crystal; space group; case; method; remark; result; expt.
aurostibite (AuSb₂); -; Bi_Sb, 12.5% Bi; r2SCAN; -; "cell length a 6.764 angstrom; average distance from the impurity site to the 4 nearest atoms 2.892 angstrom; ΔV/V (per-atom volumes) 1.388 %"; -
tetragonal CeGa₂Pd₂; No. 129; (100) surface plane, 8.4 Å film; PBEsol; -; highest spin magnetic moment among all atomic sites 0.706 μ_B; -
BaNa9; P-6m2; (11-20) surface, 7.8 Å film; PBE; -; work function φ 2.62 eV; -
cubic LiPZn; No. 216; -; PBE; -; "cell length a 5.749 angstrom; ρ_calc 3.610 g/cm^3; avg. NN distance rNN 2.490 angstrom; mean separation ⟨d⟩ between phosphorus and its 8 closest neighbors 2.490 angstrom"; a = 5.76 Å
monoclinic Al₂GaIn₂N₈Y₃; No. 8; -; LDA; doubtful: it includes the strain energy of another functional's geometry; formation enthalpy -1.07 eV per atom; -
monoclinic Fe₂SeTe₃; No. 6; -; r2SCAN; -; "ρ_calc 7.915 g/cm^3; avg. NN distance rNN 2.493 angstrom; cell length a 5.140 angstrom; cell length b 3.818 angstrom; c 6.133 angstrom; interaxial angle β in the conventional cell 91.03 °"; -
tetragonal Hg₂SeTe₂Zn; No. 119; (100) surface plane, 6.7 Å film; PBE; -; surface energy per unit area 0.17 J m⁻²; -
tetragonal C₂Mg; No. 139; (001) surface plane, 8.4 Å film; PBEsol; -; surface energy per unit area 1.08 J m⁻²; -
Cu4SbAs; P4mm; -; PBEsol; -; N(E) within ~0.4 eV of EF 0.293 states/eV per atom; -
rhombohedral CoRuSb₂Si₂; No. 160; (112̄0) surface plane, 6.2 Å film; PBEsol; -; work function φ 4.67 eV; -
monoclinic As₄Br₃P₃; No. 8; two-dimensional structure, 2 layers; LDA; doubtful; electron affinity 4.85 eV; -
AlSb; F-43m; neutral Sb-on-Al antisite, 32-atom cell, Sb-rich; PBEsol; -; defect formation enthalpy ΔHf 1.45 eV; -
YScGaAl3N6; C2; -; HSEsol; doubtful: it includes the strain energy of another functional's geometry; excess enthalpy over a mechanical mixture of C2/m ScGa₂Al₃N₆ and C2/m Y₂ScAl₃N₆ 16.59 meV per atom; -
cubic In₄MnNi₈Re₃; No. 221; -; SevenNet-l3i5 (machine-learned potential); -; "GH 32.41 GPa; VRH Young's modulus 90.76 GPa; maximum zone-centre phonon frequency ω_max of the modelled cell 246.5 1/cm; ν_VRH 0.400; longitudinal sound velocity vl (polycrystalline) 4.146 km s⁻¹; aggregate shear-wave velocity VS 1.692 km s⁻¹"; -
AsIn; -; (110) thin film, about 9 Å thick, with P for the outermost As; PBEsol; -; electron affinity 4.23 eV; -
β-O₅V₂; -; two-dimensional structure, 2 layers; PBE+D3(BJ); -; effective mass of electrons 0.70 mₑ; -